DFT results

Q: What does DFT (PBEsol) give for orthorhombic ordered AlP0.8As0.2 (Imm2) (at a pressure of 2 GPa)?
A: The cell volume per atom is 20.5 Å³ per atom.

Q: What does DFT (PBEsol) give for tetragonal BaIrGe (P4/nmm) (+3% equibiaxial strain in (001))?
A: The cell volume per atom is 25.5 Å³ per atom.

Task: estimate the r²SCAN-L result for monoclinic ordered AgSe0.75S0.25 (Pm).
Answer: cell volume per atom 21.8 Å³ per atom

Q: What does r²SCAN+rVV10 give for Ru3Ni2Al5 (P2/m)?
A: The cell volume per atom is 12.6 Å³ per atom.

Task: estimate the r2SCAN meta-GGA result for tetragonal BeTe (P4_2/mnm).
Answer: cell volume per atom 23.8 Å³ per atom

Task: estimate the r²SCAN+D3(BJ)-ATM result for tetragonal Sc3Ti3Ru2Al4 (I4/mmm).
Answer: cell volume per atom 16.5 Å³ per atom

Q: What does HSE06 hybrid DFT give for monoclinic ordered Ba0.5Sr0.5Ta2O6 (P2/m)?
A: The cell volume per atom is 13.6 Å³ per atom.

Q: What does DFT (PBEsol) give for tetragonal FePtNi (I4mm)?
A: The cell volume per atom is 12.4 Å³ per atom.

Q: What does r2SCAN meta-GGA give for trigonal BaMn2P2 (P-3m1) (remark: doubtful: it relaxed to a cell whose proportions differ from the given one's by over 8%)?
A: The cell volume per atom is 23.8 Å³ per atom.
Experiment gives BaMn2P2 (I4/mmm) a volume of 21.29 Å³/atom (diffraction).

Q: What does MACE-MPA-0 (machine-learned potential) give for V3Al (P4/mmm) (-1.6% biaxial strain in the (100) plane)?
A: The cell volume per atom is 13.6 Å³ per atom.

Q: What does DFT (PBEsol) give for Rb3NaCuI5 (Imm2)?
A: The cell volume per atom is 37.7 Å³ per atom.

Task: estimate the DFT (PBEsol) result for WN (Pm-3m) (+1% biaxial strain in the (001) plane).
Answer: cell volume per atom 11.6 Å³ per atom
Measurements on unstrained WN (P-6m2) find a volume of 10.23 Å³/atom (diffraction).

Task: estimate the vdW-DF3-opt2 result for monoclinic TiNb5N3 (Cm).
Answer: cell volume per atom 13.2 Å³ per atom

Q: What does PET-OMat-S (machine-learned potential) give for cubic ordered Hf0.5Zr0.5Ta2 (F-43m)?
A: The cell volume per atom is 20.1 Å³ per atom.

Q: What does r2SCAN meta-GGA give for rhombohedral K2InBiBr6 (R3)?
A: The cell volume per atom is 39.0 Å³ per atom.

Task: estimate the MACE-MPA-0+D3(BJ) (machine-learned potential) result for orthorhombic InAsS3 (Cmc2_1).
Answer: cell volume per atom 21.6 Å³ per atom

Task: estimate the HSE06 hybrid DFT result for orthorhombic TiRu2RhAl2 (Cmmm) (+1.2% [010] uniaxial strain).
Answer: cell volume per atom 13.6 Å³ per atom

Q: What does BEEF-vdW give for Li2SnGeSe4 (Cm)?
A: The cell volume per atom is 25.9 Å³ per atom.

Task: estimate the r2SCAN meta-GGA result for triclinic GaPO2S2 (P1).
Answer: cell volume per atom 19.2 Å³ per atom

Q: What does r2SCAN meta-GGA give for orthorhombic LaAgOS (Cmme)?
A: The cell volume per atom is 19.7 Å³ per atom.
Experiment gives LaAgOS (P4/nmm) a volume of 18.53 Å³/atom (diffraction).

Q: What does OFR2 give for rhombohedral ordered Zr0.5Ti0.5N (R-3m)?
A: The cell volume per atom is 10.7 Å³ per atom.

Task: estimate the PBEsol+D3(BJ) result for B2PAs (Pmc21).
Answer: cell volume per atom 12.3 Å³ per atom

Q: What does PET-OMAD-S+D3(BJ) (machine-learned potential) give for NaLiAl2Te4 (I-4)?
A: The cell volume per atom is 30.1 Å³ per atom.

Task: estimate the DFT-LDA result for tetragonal NaClF (I4/mmm).
Answer: cell volume per atom 15.8 Å³ per atom